formula	symmetry	functional	result	measured
Sr3Ca3Cd2	P4/mmm	r²SCAN	D_calc 3.17 g/cm³; ΔE vs. competing phases 23 meV per atom; energy of cohesion 1.89 eV/atom; total DOS at the Fermi energy 0.94 per eV per atom	-
Br9Cl3Li4Zr2	P1	r²SCAN	formation energy from the elements -1.8 eV/atom	-
Cl2Cu2O	Fddd	r²SCAN	mean atomic volume 18 Å³ per atom	volume 17.32 Å³/atom (293 K, diffraction)
F8MgMn2Ni	P2	GGA-PBE	mean atomic volume 12 Å³ per atom	-